Experiment gives bulk PbHfO3 (perovskite, Pbam) a band gap of 3.4 eV (optical measurement). Calculations on the (110) surface of monoclinic PbHfO<sub>3</sub> (lead hafnate) (No. 12) (d<sub>slab</sub> = 3.7 Å) with HSE06 yield a calculated min. direct gap of 4.567 eV.

Calculations on the point defect Ru<sub>Ir</sub> in cubic sodium barium iridium hydride (NaBaIrH<sub>6</sub>) (No. 216) (site fraction 1/4) with vdW-DF-C09 yield a M<sub>tot</sub> per cell of 1 Bohr magnetons and a highest spin moment of any atom of 0.776 Bohr magnetons.

With HSE06, we obtain for a sheet of BiSb2GaTe6 (P1) (1 layer) a calculated min. direct gap of 1.415 eV.

In the lab, TiO2 (Pbcn) shows a = 4.531, b = 5.501, c = 4.906 Å (powder, on the paper's own axes) and a density of 4.39 g/cm³ (srilankite). Calculations on titanium dioxide-II (No. 60) with HSE06 yield a unit cell dimension a of 4.534 angstrom, a unit cell dimension b of 5.492 angstrom, a cell length c of 4.883 angstrom, a density of 4.363 g/cm³, an average distance from each atom to its closest neighbor of 1.868 angstrom and a Ti–neighbour distance averaged over the 6 closest atoms of 1.965 angstrom.